DFT results

| Crystal | Symmetry | System | Theory | Remark | Result | experiment |
|---|---|---|---|---|---|---|
| PbSi2C3 | P3m1 | - | PBEsol+D3 | without LO-TO splitting | top zone-centre optical mode 876 cm^-1 | - |
| YIn2N3 | C2/c | - | r2SCAN meta-GGA | - | cell volume per atom 13.4 A^3/atom | - |
| palladium ditelluride | Pbca | at 1 GPa | DFT (PBEsol) | - | density 8.545 g/cc; mean nearest-neighbor separation 2.697 Å; minimum distance from Pd to any other atom 2.697 Å | PdTe2 (Cd(OH)2 (C6) type, P-3m1) at ambient pressure: density 8.33 g/cm³ (single crystal, pycnometry) |
| EuBi3 | P4/mmm | - | DFT (PBEsol) | - | cell volume per atom 29.8 A^3/atom | - |
| Pt3Al | Pm-3m | on the lattice of Pt3In | PBEsol+SOC | - | density of states within about 0.2 eV of the Fermi energy 0.710 states/eV per atom; Fermi-surface average of v_F 3.315 10⁵ m/s | - |
| NiCuIn | P3m1 | at 15 GPa | DFT (PBEsol) | - | cell volume per atom 12.8 A^3/atom | - |
| In2AlN3 | P3m1 | - | DFT-LDA | - | cell volume per atom 13.4 A^3/atom | - |
| Au2SiP2 | Cmcm | at 4.5 GPa | DFT (PBEsol) | - | density of states within about 0.2 eV of the Fermi energy 0.323 states/eV per atom | - |
| ordered Ta0.5Nb0.5WMo | Amm2 | - | DFT (PBEsol) | - | lattice parameter along the a axis 3.178 Å; lattice parameter b 4.519 Å; lattice parameter c 13.46 Å; density 14.32 g/cc; mean nearest-neighbor separation 2.716 Å; smallest first-neighbour distance of tantalum 2.762 Å | - |
| cubic SrNbO3 | - | - | DFT (PBE) | - | density 5.658 g/cc; mean nearest-neighbor separation 2.200 Å; lattice parameter along the a axis 4.063 Å; average distance from the Nb site to its 6 nearest neighbors 2.031 Å | a = 4.023 Å (cubic perovskite) |
| VZr2F11 | Ibam | - | PBE+U | - | lattice parameter along the a axis 7.885 Å; lattice parameter b 9.719 Å; lattice parameter c 10.37 Å | - |
| orthorhombic PdSn | - | -1% biaxial strain in the (100) plane | DFT (PBEsol) | doubtful | ΔE vs. the undeformed cell 1.419 meV/atom | - |
| ZrSnSe4 | - | sheet | DFT-LDA | - | density of states within about 0.2 eV of the Fermi energy 0.201 states/eV per atom | - |
| Fe3Co4Ni5 | Pmm2 | +5.4% shear strain between [001] and [010] | DFT (PBEsol) | - | density of states within about 0.4 eV of the Fermi energy 0.895 states/eV per atom; spin polarization near E_F -45.16 %; largest on-site spin moment 2.731 μ_B; ΔE vs. the undeformed cell 14.53 meV/atom; σ_shear 8.288 GPa | - |
| SrCaPt3O8 | R3m | - | MACE-MPA-0 (machine-learned potential) | - | bulk modulus K 112 GPa | - |
| InGa2AlSb4 | Pmm2 | -0.75% biaxial strain in the (100) plane | DFT (PBEsol) | - | lattice parameter along the a axis 4.426 Å; lattice parameter b 4.375 Å; lattice parameter c 12.35 Å; density 5.337 g/cc; mean nearest-neighbor separation 2.669 Å; smallest first-neighbour distance of antimony 2.650 Å | - |
| WPI | - | atomically thin sheet, +1.5% biaxial strain in its plane | DFT (PBE) | - | mean nearest-neighbor separation 2.580 Å; height difference Δz between the highest and lowest atoms 3.417 Å; smallest first-neighbour distance of tungsten 2.424 Å; d_max from W to its first coordination shell 2.424 Å | - |
| ordered NiGe0.25Si0.75 | Pm | +0.8% biaxial strain in the (001) plane | MACE-MPA-0 (machine-learned potential) | - | ΔE vs. the undeformed cell 1.120 meV/atom; half-trace of the in-plane stress tensor (compression negative) 1.778 GPa | - |
| ZnFe2Se4 | Fd-3m | spins ferromagnetic | DFT (PBE) | - | formation energy -0.29 eV/atom | - |
| klockmannite cupric selenide | P6_3/mmc | started as P63/mmc | PBE+D3(BJ) | - | formation energy -0.06 eV/atom | formation enthalpy -40 kJ/mol (hexagonal) |
| carbon dioxide | C2/c | - | PET-OMAD-S+D3(BJ) (machine-learned potential) | - | cell volume per atom 7.6 A^3/atom | CO2 (Pa-3): volume 14.82 Å³/atom (150 K, diffraction) |
| MgRh6P4 | P-6m2 | - | DFT (PBE) | - | density of states within about 0.4 eV of the Fermi energy 0.456 states/eV per atom | - |
| barium metatitanate | Pm-3m | on the lattice of PbTiO3 | DFT-LDA | - | bulk modulus K 238 GPa | unstrained BaTiO3 (cubic perovskite, Pm-3m): bulk modulus 200 GPa |
| SnZn2O3 | P3m1 | - | DFT (PBEsol) | - | density 6.025 g/cc; mean nearest-neighbor separation 2.017 Å; lattice parameter along the a axis 3.275 Å; lattice parameter c 17.66 Å; average distance from the Sn site to its 4 nearest neighbors 2.321 Å | - |
| ZnSnPAs | P3m1 | - | MACE-MPA-0 (machine-learned potential) | without LO-TO splitting | top zone-centre optical mode 316 cm^-1 | - |
| face-centered cubic metallic silver | - | - | DFT (PBE) | - | DOS(E_F) 0.278 states/eV per atom; Fermi-surface average of v_F 13.92 10⁵ m/s; VRH shear modulus G 27.09 GPa; Young's modulus (Voigt–Reuss–Hill average) 73.96 GPa; elastic stiffness constant C11 110.8 GPa; elastic stiffness constant C12 81.67 GPa | shear modulus 28 GPa (single crystal), Young's modulus 81 GPa (fcc, 293 K), C11 124 GPa (single crystal, 300 K), C12 93 GPa (cubic, single crystal, 298 K, adiabatic) |
| marcasite ruthenium diphosphide | - | +3% biaxial strain in the (100) plane | DFT (PBE) | - | calculated bandgap energy 0.40 eV | unstrained RuP2 (Pnnm): optical gap 0.8 eV (single crystal, 298 K, contains 0.85 wt% Sn from flux, optical absorption edge) |
| CsCl-type ruthenium monoaluminide | - | -3% biaxial strain in the (001) plane | CHGNet 0.3.0 (machine-learned potential) | - | ΔE vs. the undeformed cell 17.27 meV/atom; half-trace of the in-plane stress tensor (compression negative) -6.840 GPa | - |
| NiAs-type chromium(II) telluride | - | +2% biaxial strain in the (0001) plane | r2SCAN meta-GGA | not the ground state | net spin moment 0.00 μ_B/atom | unstrained CrTe (P63/mmc): saturation moment per atom 1.2 μB (extrapolated to 0 K) |
| cubic CaTiO3 | Pm-3m | - | MACE-MPA-0 (machine-learned potential) | - | VRH shear modulus G 101.2 GPa; Young's modulus (Voigt–Reuss–Hill average) 255.7 GPa; elastic stiffness constant C11 332.5 GPa; elastic stiffness constant C12 104.1 GPa; elastic stiffness constant C44 93.31 GPa | CaTiO3 (Pnma): shear modulus 106 GPa (ultrasonic interferometry) |
| ScInCd2Al2O8 | Pm | - | SevenNet-0 (machine-learned potential) | - | cell volume per atom 12.5 A^3/atom | - |
| TiNbO4 | P-4m2 | - | r2SCAN meta-GGA | - | net spin moment 0.17 μ_B/atom | - |